[r²SCAN] K3Br2Cl (I4/mmm): cell volume per atom = 34 A^3/atom
[r²SCAN] NdTaO4 (C2/c): cell volume per atom = 13 A^3/atom [measured: volume = 13.06 Å³/atom (diffraction)]
[r²SCAN+rVV10] SbO(AsO₄) (C2/c): cell volume per atom = 13 A^3/atom [measured: SbO(AsO4) (P212121): volume = 14.04 Å³/atom (diffraction)]
[r²SCAN] CaMg₂As₂ (P3̄m1): cell volume per atom = 23 A^3/atom [measured: volume = 23.26 Å³/atom (diffraction)]
[r²SCAN] UOsB₄ (Cmmm): cell volume per atom = 10 A^3/atom
[r²SCAN] Zr2AsP3 (P4/nmm): cell volume per atom = 17 A^3/atom
[r²SCAN] CsCu₄TeSe₂ (P2₁/m): cell volume per atom = 22 A^3/atom
[PBEsol] CaRhGe (Pnma): cell volume per atom = 18 A^3/atom
[r²SCAN] PrHoAl₄ (P6/mmm): cell volume per atom = 22 A^3/atom
[r²SCAN] TiCu₂Si₂ (Immm): cell volume per atom = 13 A^3/atom
[r²SCAN+rVV10] LiCdPO4 (I-4): cell volume per atom = 11 A^3/atom [measured: LiCdPO4 (Pna21): volume = 11.54 Å³/atom (diffraction)]
[r²SCAN] Nb₈P₈HS₈ (Cmmm), spin-paired calculation: cell volume per atom = 16 A^3/atom
[r²SCAN] DyMnSi (Pnma), spin-paired calculation: cell volume per atom = 17 A^3/atom
[r²SCAN+D4] MoS₃Cl (C2): cell volume per atom = 21 A^3/atom
[r²SCAN] AcTiRh (P4/nmm): cell volume per atom = 24 A^3/atom
[r²SCAN] LiZnAlF₆ (P3̄1c): cell volume per atom = 10 A^3/atom